Experimentally, Rh2O3 (III, Pbca) at ambient pressure has a band gap of 1.2 eV.
Task: estimate the DFT (PBE) result for corundum-type Rh<sub>2</sub>O<sub>3</sub> (at 1.5 GPa).
Answer: computed smallest valence-to-conduction band gap at the same k-point 0.824 eV

Task: estimate the HSE06@PBE result for HfSnGe<sub>2</sub>O<sub>8</sub> (I-4) (-1.6% uniaxial strain along [001]).
Answer: computed smallest valence-to-conduction band gap at the same k-point 4.297 eV

Task: estimate the DFT (r2SCAN) result for Y<sub>2</sub>ScAlO<sub>6</sub> (P-6m2) (at 3 GPa).
Answer: computed smallest valence-to-conduction band gap at the same k-point 3.735 eV

Q: What does DFT (PBEsol) give for Cs<sub>4</sub>TiSnI<sub>12</sub> (R-3m)?
A: The computed smallest valence-to-conduction band gap at the same k-point is 0.467 eV.

Measurements on BP (F-43m) find a smallest direct gap of 4.25 eV (film, photo- and electroreflectance).
Task: estimate the GLLB-SC result for zincblende BP (F-43m) (-1.5% uniaxial strain along [111], other dimensions held).
Answer: computed smallest valence-to-conduction band gap at the same k-point 3.903 eV

Q: What does SCAN give for SrCaHf2O6 (Fm-3m) (on the lattice of SrCaTi2O6)?
A: The computed smallest valence-to-conduction band gap at the same k-point is 4.482 eV.

Task: estimate the HSE06@PBE result for K2PbSnCl6 (P4/mmm).
Answer: computed smallest valence-to-conduction band gap at the same k-point 1.749 eV

Task: estimate the SCAN result for SnSi<sub>3</sub>O<sub>8</sub> (Cmmm) (-1.2% uniaxial strain along [100]).
Answer: computed smallest valence-to-conduction band gap at the same k-point 4.338 eV

Task: estimate the DFT (PBE) result for InGa<sub>3</sub>PAs<sub>3</sub> (Pmm2) (+3% uniaxial strain along [010]) (remark: doubtful: the gap is so narrow that the bands may be crossed or inverted).
Answer: computed smallest valence-to-conduction band gap at the same k-point 0.074 eV

Q: What does rSCAN give for Sc<sub>2</sub>InGaO<sub>6</sub> (P-3m1) (+1.6% biaxial strain in the (0001) plane)?
A: The computed smallest valence-to-conduction band gap at the same k-point is 2.509 eV.

Q: What does rSCAN give for LuScTa<sub>2</sub>O<sub>8</sub> (P2) (-2.25% biaxial strain in the (001) plane)?
A: The computed smallest valence-to-conduction band gap at the same k-point is 4.560 eV.

Task: estimate the DFT (PBEsol) result for ScInN<sub>2</sub> (C2/m) (-0.5% biaxial strain in the (001) plane).
Answer: computed smallest valence-to-conduction band gap at the same k-point 1.462 eV